Simulation summary

1. MgTl6Cl8 in Fm-3m, no. 225: HSEsol theoretical least direct gap 3.23 eV, theoretical band gap with spin-orbit coupling 3.02 eV, density 5.17 g/cm³, energy above competing phases 15 meV/atom
2. Hf2CN in R-3m, no. 166: GGA-PBEsol magnetic moment 0.00 μB/atom
3. PdBa2O3 in Immm, no. 71: r²SCAN formation energy -2.20 eV/atom
4. Ti8Pb8O23 in Pm, no. 6: r2SCAN+U volume 13.3 Å³/atom
5. petzite AuAg3Te2: HSE theoretical least direct gap 0.63 eV, theoretical band gap with spin-orbit coupling 0.52 eV [expt.: band gap 0.58 eV (cubic petzite, powder, 300 K, UV-Vis-NIR diffuse reflectance)]
6. VAgCs2S4(011) surface in Fddd, no. 70: r²SCAN surface energy 0.14 J/m2
7. GaPd3Li4(0001) surface in R3m, no. 160, slab: large: RPBE adsorption energy of H by RPBE -0.32 eV, adsorption energy of S by RPBE -1.772 eV, adsorption energy of H less that of S by RPBE 1.45 eV
8. Hf2In in I4/mcm, (321) surface: r²SCAN (remark: perhaps lowered by a distortion) surface energy 1.61 J/m2
9. 6R-CaSi2 in R-3m: r²SCAN volume 21.9 Å³/atom [expt.: CaSi2 (P-3m1): volume 22.25 Å³/atom (diffraction)]
10. AlCr3C2 MAX phase in P63/mmc, no. 194: GGA-PBEsol largest atomic moment 0.55 μB, magnetisation 0.24 T, size of the spin polarisation at Fermi level 9 %, lead of parallel spins over the best other order 10 meV per magnetic atom
11. ordered Hf0.875Ti0.125O2 in Fm-3m, no. 225: r2SCAN0 volume 10.4 Å³/atom
12. SnZnCuAgTe4(211) surface in I-4, no. 82: r2SCAN+rVV10 surface energy 0.47 J/m2
13. manganese disilicide (MnSi2) in P4/mmm, no. 123: OFR2 formation energy -0.30 eV/atom
14. CrCuAs2Se6(110) surface in C2, no. 5: r2SCAN+rVV10 (remark: perhaps lowered by a distortion) surface energy 0.32 J/m2
15. CoU2Ge2 in C2/m, no. 12: r²SCAN formation energy -0.36 eV/atom
16. α-dititanium trioxide: r2SCAN+rVV10 elongation of the equilibrium shape 1.12, flatness of the equilibrium shape 1, share of the equilibrium shape on its main form of face 53 %, mean surface energy of the equilibrium shape 1.63 J/m², formation energy of a 5 nm particle -3.088 eV per atom, sphericity of the equilibrium shape 0.93
17. GaYSe3 in Cmc21, no. 36: rev-vdW-DF2 magnetic moment 0.00 μB/atom
18. BeHg4Se5(110) surface in I-4, no. 82: r2SCAN+rVV10 surface energy 0.44 J/m2
19. Cs2AgIn3F12 in R-3m: HSE theoretical least direct gap 4.00 eV
20. Nb5Mo5Si6 in Cm, (20-3) surface: r²SCAN surface energy 2.66 J/m2
21. Al3BC3 in P63/mmc, no. 194: HSE magnetic moment 0.00 μB/atom
22. AlTiAu2(110) surface in Fm-3m, no. 225: r2SCAN+rVV10 surface energy 1.63 J/m2
23. PtKSb2 in R3m, no. 160: r2SCAN+rVV10 formation energy -0.53 eV/atom
24. MgCa4O5 in I4, no. 79: G0W0 with the Bethe-Salpeter equation (from r2SCAN) theoretical optical gap by G0W0 and the Bethe-Salpeter equation 6.29 eV, energy of the lowest direct exciton by G0W0 and the Bethe-Salpeter equation 6.29 eV, theoretical binding energy of the exciton that the optical gap counts 0.54 eV